{"compound": "Nb₃S₈Ti", "space_group": "P3̄m1, trigonal", "method": "GFN1-xTB (tight binding)", "remark": "doubtful: it relaxed to a cell whose proportions differ from the given one's by over 8%", "bulk modulus B_0 [GPa]": 62}
{"compound": "AlAs₄Ga₅P₂", "space_group": "Pmm2, orthorhombic", "system": "Ge_{Ga} center (site 4 of 5), 1 in every 10 substituted", "method": "DFT-PBEsol", "substitution energy [eV]": 1.40}
{"compound": "Al₂TiV", "space_group": "I4/mmm, tetragonal", "system": "(100) slab, film thickness 11.6 Å", "method": "MVS", "vacuum work function [eV]": 4.33}
{"compound": "Co₈Mo", "space_group": "I4/mmm, tetragonal", "method": "PET-OMat-S (machine-learned potential)", "G_Hill [GPa]": 95.94, "Hill Young's modulus E_H [GPa]": 243.7, "single-crystal elastic constant C11 [GPa]": 338.1, "single-crystal elastic constant C12 [GPa]": 46.79, "single-crystal elastic constant C13 [GPa]": 141.8, "single-crystal elastic constant C33 [GPa]": 252.2}
{"compound": "RbLiSnCl6", "space_group": "P312", "system": "(11-20) surface, 6.5 Å film", "method": "r²SCAN+D3(BJ)", "ionization energy [eV]": 7.76}
{"compound": "Ca2RhAgN", "space_group": "P4/mmm", "method": "DFT-PBEsol", "single-crystal elastic constant C33 [GPa]": 335.4, "single-crystal elastic constant C44 [GPa]": 33.71, "Poisson's ratio (Voigt–Reuss–Hill average)": 0.276, "polycrystalline longitudinal sound velocity [km/s]": 5.105, "polycrystalline shear wave velocity [km/s]": 2.842, "Debye temperature Θ_D from the average sound velocity [K]": 355.4}
{"compound": "NbS₂Te₂W", "space_group": "Cm, monoclinic", "system": "freestanding sheet, 2 ML", "method": "r²SCAN+D3(BJ)-ATM", "cleaving energy [J/m^2]": 0.39}
{"compound": "Co₃Cu₆TiZr₂", "space_group": "Fmmm, orthorhombic", "method": "DFT-PBEsol", "ΔE_f [eV per atom]": -0.18}
{"compound": "Al₃As₆Ga₄Sb", "space_group": "Cm, monoclinic", "system": "neutral As_{Al} center (site 1 of 3), 56-atom supercell, referenced to the pure elements", "method": "DFT (r2SCAN)", "formation energy [eV]": 2.41}
{"compound": "GeSb4S7", "space_group": "P21/m", "system": "P substituting for S (site 6 of 7), 1 in 28", "method": "r²SCAN+rVV10", "remark": "doubtful", "total spin moment m_s of the cell [Bohr magnetons]": 1}
{"compound": "Al₂BaZn", "space_group": "R3̄m, rhombohedral", "system": "(112̄0) slab, film thickness 6.5 Å", "method": "r²SCAN+D3(BJ)-ATM", "vacuum work function [eV]": 3.14}
{"compound": "BiKP₂S₆", "space_group": "P2₁, monoclinic", "system": "neutral v_{P} center (site 2 of 2), 40-atom host supercell", "method": "hybrid DFT (HSE06)", "calculated largest gap near E_F [eV]": 1.592, "calculated E_gap (HOMO-LUMO) [eV]": 1.592, "total spin moment m_s of the cell [Bohr magnetons]": 1, "highest spin magnetic moment among all atomic sites [Bohr magnetons]": 0.476, "expt.": "undoped BiKP2S6 (P21): band gap = 2.3 eV (powder, 295 K, UV-vis diffuse reflectance)"}
{"compound": "AgBaGa₃", "space_group": "I4mm, tetragonal", "system": "(100) slab, film thickness 9.0 Å", "method": "BEEF-vdW", "remark": "doubtful: it includes the strain energy of another functional's geometry", "surface formation energy [J/m^2]": 0.64}
{"compound": "Au₂F₈Sb", "space_group": "C2/m, monoclinic", "method": "rev-vdW-DF2", "ΔE_f [eV per atom]": -1.49}
{"compound": "HfMnSb₂", "space_group": "P3̄m1, trigonal", "method": "DFT-PBEsol", "electronic DOS in a window of about ±0.2 eV centered on the Fermi energy [states/eV per atom]": 0.670, "average Fermi velocity [10⁵ m/s]": 3.714, "spin polarization P close to the Fermi level [%]": -2.25, "G_Hill [GPa]": 46.82, "Hill Young's modulus E_H [GPa]": 115.9, "single-crystal elastic constant C11 [GPa]": 104.9}
{"compound": "SiTe", "space_group": "P-3m1", "method": "r²SCAN+rVV10", "remark": "doubtful", "electronic DOS in a window of about ±0.4 eV centered on the Fermi energy [states/eV per atom]": 0.152}